Calculated properties

Crystal & Symmetry & Case & Method & Result & experimental value \\
\hline
Al2PAs & Pmc21 & - & DD-RSH-CAM & computed lowest direct band-gap energy E_dir 2.545 eV & - \\
Sr2CaPbTe4 & P2/m & - & HSE06 & lowest zone-centre optic mode frequency (negative when imaginary) 40.99 cm-1 & - \\
NiAg2In & I4/mmm & - & RPA@r2SCAN & formation energy per atom 0.04 eV atom⁻¹ & - \\
ordered Y3MgAl0.5In1.5 & I4mm & - & r2SCAN-L & N(E) within ~0.4 eV of EF 0.652 states/eV per atom & - \\
Sr2Co2GaGe & P4mm & in the unit cell of Sr2Ir2GaGe & r²SCAN & net spin moment 0.21 μ_B/atom & - \\
CS2 & Pa-3 & - & rVV10 & formation energy per atom 0.13 eV atom⁻¹ & - \\
Cu3NbS3Se & R3m & - & r²SCAN & electron effective mass 1.17 m₀ & - \\
Zr3Ir2AgAl3 & P-62m & - & LDA & N(E) within ~0.2 eV of EF 0.303 states/eV per atom & - \\
As3PTe6 & Pm & - & rVV10 & lowest zone-centre optic mode frequency (negative when imaginary) 43.98 cm-1 & - \\
TiMoP2 & P-3m1 & - & r²SCAN & lowest zone-centre optic mode frequency (negative when imaginary) 219.0 cm-1 & - \\
ordered MoS0.5Se0.5Te & R3m & (0001) in-plane biaxial strain of +1.2% & r2SCAN+rVV10 & lattice parameter a 3.431 Å; cell parameter along the c axis 39.71 Å; density ρ 6.869 g/cm3; average nearest-neighbor distance 2.570 Å; shortest Se–neighbor distance in the first coordination shell 2.544 Å; d_max from Se to its first coordination shell 2.544 Å & - \\
Re3Si4 & I4/mmm & 16 GPa & r²SCAN & lattice parameter a 3.003 Å; cell parameter along the c axis 19.15 Å; density ρ 12.90 g/cm3; average nearest-neighbor distance 2.483 Å; shortest Si–neighbor distance in the first coordination shell 2.439 Å; d_max from Si to its first coordination shell 3.003 Å & - \\
BaSnF4 & Amm2 & - & r2SCAN+rVV10 & average volume per atom 18.7 Å³ per atom & - \\
baddeleyite-type TiO2 & P21/c & - & HSE06 & computed lowest direct band-gap energy E_dir 4.043 eV & TiO2 (anatase, I41/amd): smallest direct gap 3.98 eV (experiment quoted from earlier work) \\
ordered Rb0.5Na0.5Br & P4/nmm & - & r²SCAN & formation energy per atom -1.91 eV atom⁻¹ & - \\
Pb3Sn2SeTe4 & I4mm & ε_[100] = +1.2%, uniaxial & r²SCAN & lowest zone-centre optic mode frequency (negative when imaginary) -47.26 cm-1 & - \\
In7P2As4Sb & R3m & - & PET-OMAD-S (machine-learned potential) & formation energy per atom -0.16 eV atom⁻¹ & - \\
W3Cr & Fm-3m & - & PBEsol & Poisson's ratio (Voigt–Reuss–Hill average) 0.298; polycrystalline longitudinal sound velocity 5.401 km s⁻¹; transverse wave speed cT in a polycrystalline solid 2.896 km s⁻¹; Debye temperature from elastic constants 393.5 K & - \\
MnZrF6 & Fm-3m & in the unit cell of MnTiF6 & TPSS & computed band gap 2.05 eV & - \\
KAgZnS2 & P2/c & - & r²SCAN & average volume per atom 24.4 Å³ per atom & - \\
ordered PtTa0.75Nb0.25 & I4/mmm & - & r²SCAN & lowest zone-centre optic mode frequency (negative when imaginary) 73.25 cm-1 & - \\
magnetite (Fe3O4) & Fd-3m & uniaxially strained by +3% along [001], zero transverse strain & HSE06 & N(E) within ~0.4 eV of EF 0.188 states/eV per atom; spin polarization near the Fermi level -100 %; largest local spin magnetic moment μ_spin 4.022 μB; total energy per atom referenced to zero strain 7.299 meV atom⁻¹; uniaxial normal stress (compression negative) 7.472 GPa & unstrained Fe3O4 (Fd-3m): ordered moment 3.6 μB (single crystal, for Fe, 298 K, B (octahedral) site, possibly 1.2% Ti, room temperature uncertain) \\
Mo2N & P-31m & in the unit cell of V2N & BLYP & N(E) within ~0.2 eV of EF 0.584 states/eV per atom & - \\
ordered Mg0.5Zn0.5Se & Cm & - & r²SCAN & average electronic part of the relative permittivity 5.198; direction-averaged n(0) 2.280 & - \\
ordered Zn0.4Cd0.6Te & I-4m2 & - & r²SCAN & lowest zone-centre optic mode frequency (negative when imaginary) 31.03 cm-1 & - \\
Na2LiInBr2Cl4 & P1 & -0.8% uniaxial strain along [100] & r²SCAN & lowest zone-centre optic mode frequency (negative when imaginary) 50.68 cm-1; average electronic part of the relative permittivity 2.732; direction-averaged n(0) 1.653 & - \\
ordered Cd0.375Hg0.25Zn0.375S & P3m1 & - & r²SCAN & direction-averaged hole mass mh (harmonic mean) 0.407 m₀ & - \\
AgPdGa & P-6m2 & - & HSE06 & formation energy per atom -0.42 eV atom⁻¹ & - \\
Ga3NAs2 & I-4m2 & - & PET-OMat-S+D3(BJ) (machine-learned potential) & lowest zone-centre optic mode frequency (negative when imaginary) 64.54 cm-1 & - \\
ordered MgSe0.5Te0.5 & I-42d & +1.5% biaxial strain in (100), no Poisson relaxation & HLE17 & computed lowest direct band-gap energy E_dir 3.128 eV & - \\
ZnS & P63mc & ε_[1-100] = +1%, uniaxial & PBEsol & average volume per atom 19.3 Å³ per atom & unstrained ZnS (16-layer polytype, P63mc): volume 19.78 Å³/atom (diffraction) \\
K2MgC2O6 & R-3m & - & optB88-vdW & computed band gap 3.90 eV & - \\